Calculated properties

With LDA, we obtain for V2S5 in Cmmm (started as P2/m) a formation energy of -0.6 eV per atom.
With RPBE, we obtain for HfZr3N4 in P-3m1 (P-3m1 order with 12% unlike pairs) a formation energy of -1.7 eV per atom.
Calculations on Ga6SbBi5 in Pmm2 with MACE-MPA-0 (machine-learned potential) yield a formation energy of 0.0 eV per atom.
With PBEsol, we obtain for Nb6CP5 in P2/m a formation energy of -0.7 eV per atom.
With PBEsol, we obtain for CoPdNi2Si2Ge2 in Pm a formation energy of -0.5 eV per atom.
With PBE, we obtain for GeSn5O6 in P4mm (remark: doubtful: it includes the strain energy of another functional's geometry) a formation energy of -1.1 eV per atom.
Calculations on PbSi5C5Sn in P3m1 with rev-vdW-DF2 yield a formation energy of -0.1 eV per atom.
Calculations on LaYS3 in P3m1 with PET-OMat-S (machine-learned potential) yield a formation energy of -2.1 eV per atom.
With PBE, we obtain for NbSi4C3Ge2 in P3m1 a formation energy of 0.1 eV per atom.
When GaSb (F-43m) is measured, the formation enthalpy is -41.9 kJ/mol, or -0.217 eV per atom. With PBE, we obtain for zinc-blende GaSb in F-43m a formation energy of -0.2 eV per atom.
Calculations on Ge2SbAuO5 in P3m1 with SevenNet-0 (machine-learned potential) (remark: doubtful: it includes the strain energy of another functional's geometry) yield a formation energy of -0.7 eV per atom.
With PBEsol, we obtain for NbWCr2N2 in P4/nmm (P4/nmm order with 50% unlike pairs) (remark: doubtful: it includes the strain energy of another functional's geometry) a formation energy of -0.6 eV per atom.
Calculations on Li2Be2CS in P4mm with PBE yield a formation energy of -0.4 eV per atom.
Calculations on Au3Ag2In2Sn2 in Imm2 with SevenNet-0 (machine-learned potential) yield a formation energy of -0.1 eV per atom.
Calculations on TaWMo3N5 in P3m1 with PBEsol yield a formation energy of -0.6 eV per atom.
With optB88-vdW, we obtain for ordered W0.5Mo0.5Se0.5Te1.5 in P3m1 (remark: doubtful: it includes the strain energy of another functional's geometry) a formation energy of -0.2 eV per atom.
Calculations on Ag3In3Sn2 in Pm with LDA yield a formation energy of 0.0 eV per atom.
Calculations on ordered Cs2Hf0.5Ti0.5Cl6 in R-3m with rSCAN (remark: doubtful: it includes the strain energy of another functional's geometry) yield a formation energy of -2.2 eV per atom.
Calculations on B4NPSb2 in R3m with PBE yield a formation energy of 0.5 eV per atom.
With PBE, we obtain for Ba2ScTaO6 in P4/mmm (remark: doubtful: it includes the strain energy of another functional's geometry) a formation energy of -3.1 eV per atom.
Calculations on ErNd2Ni3Ga8 in Immm with PBE yield a formation energy of -0.5 eV per atom.
With PBEsol, we obtain for ordered Sn0.25Ge0.25Si0.5O2 in Pm (remark: doubtful: it includes the strain energy of another functional's geometry) a formation energy of -2.2 eV per atom.
Calculations on BiVO4 in P2/m with PBE yield a formation energy of -1.5 eV per atom.
With PET-OMat-S (machine-learned potential), we obtain for ordered In0.5Al0.5BN2 in Pm a formation energy of -0.6 eV per atom.